Q: What does HSE06 give for an isolated sheet of Pb₂FeC₆N₆ (#147) (2L)?
A: The E_vac − E_CBM is 0.70 eV.

Task: estimate the PBEsol result for a neutral Al antisite on the Cu site (Al_Cu) in Al₈Cu₃Ru (#221) (relative to the pure elements, supercell of 24 atoms).
Answer: E_f 0.96 eV

Q: What does r2SCAN give for a neutral Pd vacancy in Fe2RhPd (P4/mmm) (32-atom cell)?
A: The electronic density of states near the Fermi level (within about 0.4 eV) is 0.653 states/eV per atom, the net spin magnetisation per cell is 0.001 μ_B and the largest local magnetic moment (spin contribution) is 3.409 μ_B.

Task: estimate the PBEsol result for a substitutional Pb impurity at the Al site (Pb_Al) in AlNi₄ (#12) (sublattice concentration 1/6).
Answer: electronic density of states near the Fermi level (within about 0.4 eV) 1.326 states/eV per atom

Q: What does PBEsol+DMFT give for a Ni₃Fe₂Mn(100) slab (#12) (film thickness 3.7 Å)?
A: The max. long-lived d moment (PM state) is 3.601 μ_B and the highest instantaneous on-site magnetic moment of the d electrons is 3.741 μ_B.

Q: What does PBEsol give for ordered Mg₀.₁₂₅Cd₀.₈₇₅Te (#121)?
A: The calculated largest energy gap near the Fermi level is 0.852 eV and the calculated occupied-unoccupied gap is 0.852 eV.

Task: estimate the LDA result for the neutral C interstitial (Cᵢ) in In₃Ag₃Ni₄ (#164) (cell size N_atoms = 30).
Answer: electronic density of states near the Fermi level (within about 0.4 eV) 0.544 states/eV per atom

Task: estimate the RPA@r²SCAN result for ZrTiGe2O8 (I-4).
Answer: formation energy per atom -2.61 eV atom⁻¹

Q: What does HSE06 give for a (100)-oriented slab of Ag₂Pd₅Sc (~8 Å slab cut parallel to the {110} planes of the tetragonal parent structure)?
A: The calculated band-gap energy is 0.00 eV.

Task: estimate the r2SCAN result for Al₂NbHf₃C₂ (#156).
Answer: cell length a 3.213 Å, lattice parameter c 14.29 Å, density 9.181 g/cm^3, mean distance to the closest neighbouring atom 2.414 Å and shortest nearest-neighbor distance 2.222 Å

Q: What does BEEF-vdW give for a neutral O vacancy (V_O) (site 2 of 2) in LaBa₅O₆ (#12) (cell size N_atoms = 36)?
A: The electronic density of states near the Fermi level (within about 0.4 eV) is 0.289 states/eV per atom.

Task: estimate the TM result for the neutral Se self-interstitial (Seᵢ) in ordered Zr₀.₅Ti₀.₅SiSe (#99) (relative to the pure elements, supercell of 48 atoms) (remark: doubtful: it includes the strain energy of another functional's geometry).
Answer: E_f 4.28 eV

Q: What does MACE-MPA-0 (machine-learned potential) give for calcium nitride bromide (#166)?
A: The V/N is 20.6 Å^3/atom.

Q: What does PBEsol give for SnMn₂Mg₃Br₁₈ (#2) (remark: doubtful: it relaxed to a cell whose proportions differ from the given one's by over 8%)?
A: The hole conductivity effective mass (directional harmonic mean) is 0.613 m_0, the largest local magnetic moment (spin contribution) is 2.841 μ_B and the energy relative to the composition-weighted average of MgSnBr₆ and MgMnBr₆ in their R-3 forms is 4.518 meV per atom.

Task: estimate the LDA result for the neutral C interstitial (Cᵢ) in CsCl-type neptunium arsenide (#221) (cell size N_atoms = 32).
Answer: electronic density of states near the Fermi level (within about 0.4 eV) 2.552 states/eV per atom, spin polarization near the Fermi level 86.89 %, net spin magnetisation per cell 61.11 μ_B and largest local magnetic moment (spin contribution) 3.479 μ_B

Q: What does MS-B86bl give for an Al₂CuNi₃(110) slab (#123) (film thickness 8.2 Å)?
A: The E_vac − E_F is 4.68 eV.

Task: estimate the MEAM (force field) result for a Ni₃CoFe₂(11-20) slab (#164) (film thickness 6.2 Å).
Answer: specific surface energy 2.12 J/m2

Task: estimate the r2SCAN result for ordered LaCd₀.₅Zn₀.₅AsO (#115).
Answer: cell length a 4.164 Å and lattice parameter c 9.215 Å

Q: What does SevenNet-0 (machine-learned potential) give for a V₂TiC(010) slab (#63) (film thickness 8.6 Å)?
A: The specific surface energy is 2.43 J/m2.

Task: estimate the GW (G0W0 from r²SCAN) result for Sc substituting for La (7-fold site) in La5YO9 (P31m) (1 in 10).
Answer: calculated largest energy gap near the Fermi level 5.412 eV and calculated occupied-unoccupied gap 5.412 eV

Q: What does SCAN+rVV10 give for an ordered PbS₀.₈Se₀.₂(100) slab (#87) (film thickness 9.4 Å)?
A: The IP is 4.77 eV.

Task: estimate the PBEsol result for a neutral Te vacancy (V_Te) in BiSc₂Te (#166) (relative to the pure elements, supercell of 28 atoms).
Answer: E_f 3.60 eV

Task: estimate the r2SCAN result for Sn substituting for Al (site 3 of 4) in Ga3Al4As2Sb5 (P1) (1 in 8).
Answer: cell length a 4.331 Å, lattice parameter b 7.410 Å, lattice parameter c 12.78 Å, average bond length at the dopant site (4 nearest neighbors) 2.786 Å and ΔV_atom/V_atom 2.072 %

Task: estimate the HSE12s result for a Bi₂GaHf₆(10-10) slab (#189) (film thickness 19.7 Å).
Answer: calculated band-gap energy 0.00 eV

Q: What does PBEsol give for a neutral Na vacancy (V_Na) in elpasolite FeNaK₂F₆ (cell size N_atoms = 40)?
A: The net spin magnetisation per cell is 19 μ_B and the largest local magnetic moment (spin contribution) is 4.110 μ_B.

Q: What does PBEsol+SOC give for an AlMn₂Si(100) slab (#139) (film thickness 3.7 Å) (remark: doubtful)?
A: The electronic density of states near the Fermi level (within about 0.2 eV) is 1.011 states/eV per atom.

Q: What does r2SCAN give for a neutral Ca-on-Ba antisite in BaCa3Pd (I4mm) (25-atom cell)?
A: The average outward relaxation of the first-neighbor shell around the defect is -0.068 Å and the maximum displacement of a host atom from its unrelaxed position is 0.117 Å.

Task: estimate the r²SCAN+rVV10 result for AgCu₃Ba₂O₄ (#12) (remark: doubtful: it includes the strain energy of another functional's geometry).
Answer: formation energy per atom -1.50 eV atom⁻¹

Q: What does HSE06 give for a Zn₂Ag₈Sc(110) slab (#12) (film thickness 11.9 Å)?
A: The E_vac − E_F is 4.00 eV.

Q: What does r2SCAN give for a substitutional Pt impurity at the Al site (Pt_Al) in double perovskite strontium aluminum tantalate (#225) (sublattice concentration 1/4)?
A: The cell length a is 7.865 Å, the average bond length at the dopant site (6 nearest neighbors) is 2.045 Å and the ΔV_atom/V_atom is 2.752 %.

Task: estimate the r²SCAN-L result for a substitutional Cd impurity at the Nb site (Cd_Nb) (4-fold site) in Nb₃Si₂ (#127) (sublattice concentration 1/18).
Answer: electronic density of states near the Fermi level (within about 0.4 eV) 0.499 states/eV per atom

Q: What does LDA give for ScPo (P63/mmc)?
A: The V/N is 26.5 Å^3/atom.
Experiment gives ScPo (P63/mmc) a volume of 26.50 Å³/atom (diffraction).